First-principles data

When InGa2TeSe2 (space group P3m1, trigonal) (+3.6% biaxial strain in the (0001) plane, other dimensions held) is calculated with HSE06+D3(BJ), the calculated lowest direct band-gap energy E_dir is 0.392 eV, the ΔE vs. the undeformed cell is 22.49 meV per atom and the average in-plane normal stress (+ tensile, − compressive) is 3.451 GPa.

We ran HSE06+D3 on I2Br (space group C2, monoclinic) (+3% uniaxial strain along [010]) (remark: doubtful: it relaxed to a cell whose proportions differ from the given one's by over 8%) and found that its calculated lowest direct band-gap energy E_dir is 2.588 eV, its ΔE vs. the undeformed cell is 0.075 meV per atom and its σ_uniaxial (tensile > 0) is 0.080 GPa.

When Al4PAsSb2 (space group Amm2, orthorhombic) is calculated with PBEsol+SOC, the calculated lowest direct band-gap energy E_dir is 0.414 eV.

When BiSbO4 (space group Cm, monoclinic) is calculated with DFT-LDA, the calculated lowest direct band-gap energy E_dir is 2.974 eV.

We ran hybrid DFT (HSE06) on Ca2V2O7 (space group P-1, triclinic) and found that its calculated lowest direct band-gap energy E_dir is 4.593 eV. As measured, it has a band gap of 2.67 eV (powder, UV-visible absorption edge).

We ran HISS on GaAl4P2As3 (space group I-4m2, tetragonal) (+0.75% uniaxial strain along [110]) and found that its calculated lowest direct band-gap energy E_dir is 2.535 eV.

We ran hybrid DFT (HSE06) on PbSe2 (space group Pnnm) and found that its calculated lowest direct band-gap energy E_dir is 1.038 eV.

We ran hybrid DFT (HSE06) on ordered Mg0.75Zn0.25O (space group R-3m, rhombohedral) and found that its calculated lowest direct band-gap energy E_dir is 5.224 eV.

When NaLiBe2P2 (space group P-3m1) (on the lattice of NaLiBe2As2) is calculated with hybrid DFT (HSE06), the calculated lowest direct band-gap energy E_dir is 2.728 eV.

When scheelite-type CaMoO4 (+1% biaxial strain in the (110) plane) is calculated with vdW-DF-cx, the calculated lowest direct band-gap energy E_dir is 3.567 eV. Experimentally, unstrained CaMoO4 (tetragonal scheelite, I41/a) has a band gap of 4.5 eV (single crystal, optical absorption).

We ran rev-vdW-DF2 on CTe2 (space group Pa-3, cubic) (at 3 GPa) and found that its calculated lowest direct band-gap energy E_dir is 0.880 eV.

When Cd2Mg3ZnS6 (space group P1, triclinic) is calculated with r2SCAN0, the calculated lowest direct band-gap energy E_dir is 4.342 eV.